Calculated properties

| crystal | space group | case | lab value | functional | remark | result |
|---|---|---|---|---|---|---|
| InSiTe3 | C2/m | - | - | r2SCAN+rVV10 | - | root-mean-square displacement of tellurium atoms along a at 298 K 0.112 angstrom; root-mean-square displacement of tellurium atoms along b at 298 K 0.112 angstrom; u_rms of Te along c at 298 K 0.128 angstrom |
| Mg6IrZn12 | R-3 | 193Ir Mössbauer effect | - | r2SCAN | - | QS(Ir) -1.39 mm/s; V_zz(Ir) -9.03 ×10²¹ V/m²; Ir quadrupolar asymmetry parameter η_Q 0.00 |
| Cs8I4Br3 | C2/m | - | - | r2SCAN+rVV10 | - | formation enthalpy -1.7 eV atom⁻¹ |
| cubic TaIr3 (100) on monoclinic B4C (010) | - | - | - | r2SCAN+rVV10 | - | interfacial dipole 0.23 eV |
| SiO2 (100) (I-42d) on stannite-type Cu2CdGeTe4 (110) | - | - | - | r2SCAN+rVV10 | - | ideal work of separation (W_sep) 0.55 J/m2; interfacial dipole -0.64 eV |
| cubic NbO (100) on tetragonal NbP (001) | - | - | - | r2SCAN+rVV10 | the work of separation and contact potential missed their lab checks | ideal work of separation (W_sep) 3.14 J/m2; work function of NbO minus that of NbP -1.11 eV |
| W3Se2S4 | P3m1 | electrons as charge carriers | - | HSE06+SOC | - | highest power factor normalised by the relaxation time at 300 K 12 ×10¹⁰ W/(m K² s); highest power factor normalised by the relaxation time at 600 K 27 ×10¹⁰ W/(m K² s); highest power factor normalised by the relaxation time at 900 K 49 ×10¹⁰ W/(m K² s) |
| AlSb (001) covered by Yb3Si5 | - | - | - | r2SCAN | - | interfacial energy 0.74 J/m2 |
| BaIrAuSb2 | P4/nmm | - | - | r2SCAN+rVV10 | - | V_zz(Ir) -9.52 ×10²¹ V/m²; Ir quadrupolar asymmetry parameter η_Q 0.00 |
| Ba2Rh3IrSn4 | P-4m2 | - | - | r2SCAN | - | V_zz(Ir) 6.30 ×10²¹ V/m²; Ir quadrupolar asymmetry parameter η_Q 0.00 |
| Sc4AuGeC2 | P-6m2 | 197Au Mössbauer spectrum | - | r2SCAN | - | QS(Au) 0.53 mm/s; V_zz(Au) 4.95 ×10²¹ V/m²; Au quadrupolar asymmetry parameter η_Q 0.00 |
| Rh4Cu15Au | P4/mmm | 197Au Mössbauer spectrum | - | r2SCAN | - | QS(Au) -0.01 mm/s |
| RbHgZnCl5 | C2/c | - | - | r2SCAN+rVV10 | - | V_zz(Hg) -23.8 ×10²¹ V/m²; Hg quadrupolar asymmetry parameter η_Q 0.29 |
| Hf2Fe3Pt | P63/mmc | - | - | r2SCAN+SOC | - | anisotropy constant K -2.75 MJ/m³; anisotropy energy E_ani -0.52 meV per magnetic atom |
| chalcostibite CuSbS2 | Pnma | interstitial H | - | DD-RSH-CAM | - | transition level (-1/+1) above E_v 1.16 eV; transition level (-1/+1) below E_c 0.63 eV |
| Bi3AsSe3 | P21/m | electrons as charge carriers | - | r2SCAN+SOC | The undoped crystal's own electrons and holes change the coefficient by 10 μV/K or more up to 10¹⁹ per cm³ at 300 K, up to 10¹⁹ at 600 K and up to 10²⁰ at 900 K, and the second set's often at heavier doping and lower temperature too. Those values hang on the gap, and on giving electrons and holes the same relaxation time. r2SCAN usually makes a gap too narrow. HSE06 gives these bands a gap of 0.04 eV | Seebeck coefficient at 600 K and a carrier concentration of 1e+18 cm⁻³ -39 μV K⁻¹ |
| K2AuCl4 | P4/mmm | - | - | r2SCAN+rVV10 shifted to the HSE06 gap | - | absorption coefficient at 589 nm from direct transitions 1.7 per μm |
| Fe2IrPt9 | P4/mmm | 193Ir Mössbauer effect | - | r2SCAN | - | QS(Ir) 0.75 mm/s; V_zz(Ir) 4.87 ×10²¹ V/m²; Ir quadrupolar asymmetry parameter η_Q 0.01 |
| As2Se3 | Pnma | - | - | r2SCAN+rVV10 and r2SCAN | - | polaron effective mass m*_p (electron) 0.43 mₑ |
| Na3HgF6 | R3 | - | - | r2SCAN | - | V_zz(Hg) 1.08 ×10²¹ V/m²; Hg quadrupolar asymmetry parameter η_Q 0.00; unsigned quadrupole coupling constant (QCC) of Hg 10.1 MHz; highest zero-field quadrupole resonance frequency of the Hg nuclei 5.06 MHz |
| V6FeNi | Pm-3 | - | - | r2SCAN | With all its spins parallel, the crystal lies 8.9 meV per spin above this order in r2SCAN, which is far more than in the model. So its spins don't follow the model, and none of these values can be relied on | Weiss constant θ 97 K |
| tetragonal CsAuI3 perovskite | - | - | - | r2SCAN+rVV10 shifted to the HSE06 gap | - | refractive index n (λ = 589 nm) 1.56 |
| Zr2Fe3Si | P63/mmc | - | - | r2SCAN+SOC | - | orbital moment of Zr for c-axis magnetisation -0.018 μB; orbital moment of Fe for c-axis magnetisation 0.049 μB; orbital moment of Si for c-axis magnetisation 0.001 μB; orbital contribution to the Zr magnetic moment with spins oriented along the a axis -0.023 μB; orbital contribution to the Fe magnetic moment with spins oriented along the a axis 0.054 μB; orbital contribution to the Si magnetic moment with spins oriented along the a axis -0.003 μB |
| Nb4Fe2N | Fd-3m | neutral niobium vacancy, Nb-rich chemical potential, lattice site 16c, frac. coords. [0, 0, 0] | - | r2SCAN | - | ΔE_f without atomic relaxation 3.26 eV |
| VFe14Ir | Cmmm | - | - | r2SCAN+SOC | - | m_orb(V) for M ∥ b -0.017 μB; m_orb(Ir) for M ∥ b 0.062 μB; orbital contribution to the Ir magnetic moment with spins oriented along the a axis 0.056 μB |
| monoclinic CrCl3 | - | structure optimized with r2SCAN+rVV10+U | optical gap = 3.1 eV (monoclinic layered, optical transmission) | r2SCAN+DMFT at 600 K, paramagnetic | - | calculated E_g 2.6 eV |
| NH3 | P213 | - | - | r2SCAN+rVV10 and r2SCAN | - | polaron mass for holes 18 mₑ |
| ZrSeS on Bi2Te3 | - | - | - | r2SCAN+rVV10 with HSE06 band edges | - | conduction-band edge of ZrSeS above that of Bi2Te3 0.352 eV |
| Y2CoIr4P3 | P-4m2 | - | - | r2SCAN+SOC | - | anisotropy constant K -0.29 MJ/m³; anisotropy energy E_ani -0.29 meV per magnetic atom |
| Ac3Cu2MnO9 | P-3m1 | - | - | r2SCAN+U shifted to the HSE06 gap | - | absorption coefficient at 589 nm from direct transitions 48 per μm |
| Mg4TiN4 | P-1 | interstitial Ti | - | r2SCAN with HSE06 band edges | further charges may be stable | transition level (+3/+4) above E_v 1.19 eV; transition level (+3/+4) below E_c 1.59 eV; triple donor level (+2/+3) above E_v 1.88 eV; triple donor level (+2/+3) below E_c 0.91 eV |
| GaH2P3O10·2H2O | P2/c | p-type transport | - | HSE06+SOC | The holes are so heavy that they may hop rather than move in bands, which the calculation assumes | highest power factor normalised by the relaxation time at 600 K 8.3 ×10¹⁰ W/(m K² s); highest power factor normalised by the relaxation time at 900 K 8.5 ×10¹⁰ W/(m K² s) |